DFT results

crystal & space group & case & observed & functional & remark & result \\
\hline
B2 iron rhodium & - & - & volume = 13.41 Å³/atom (diffraction) & PET-OMat-S (machine-learned potential) & - & mean atomic volume 13.5 Å³/atom \\
MgGeSn2O6 & R3 & - & - & LDA+U & - & mh* (harmonic average over directions) 1.897 mₑ \\
RbZn2AsSe & I-4m2 & - & - & PET-OMAD-S+D3(BJ) (machine-learned potential) & - & mean atomic volume 26.9 Å³/atom \\
Sr2GaNbO6 & Fm-3m & - & - & DFT-PBE & doubtful & CBM effective mass 1.31 mₑ \\
W2MoS3Se3 & - & sheet, +2% biaxial strain in its plane & - & DFT-PBE & - & mh* (harmonic average over directions) 2.085 mₑ; ΔE vs. the undeformed cell 10.71 meV per atom; mean normal membrane stress (tension positive) 2.839 N/m \\
Ca6BiSiN2 & Fm-3m & - & - & DFT (LDA) & - & enthalpy of formation -1.02 eV/atom \\
Ge2HfTiO6 & Fm-3m & - & - & DFT-PBEsol & - & mean atomic volume 12.4 Å³/atom \\
ordered Ta0.25Nb0.75N & Imm2 & +2.4% (001) biaxial strain, out-of-plane dimension fixed & - & MACE-MPA-0 (machine-learned potential) & - & ΔE vs. the undeformed cell 30.79 meV per atom; average in-plane stress (tensile positive) 18.07 GPa \\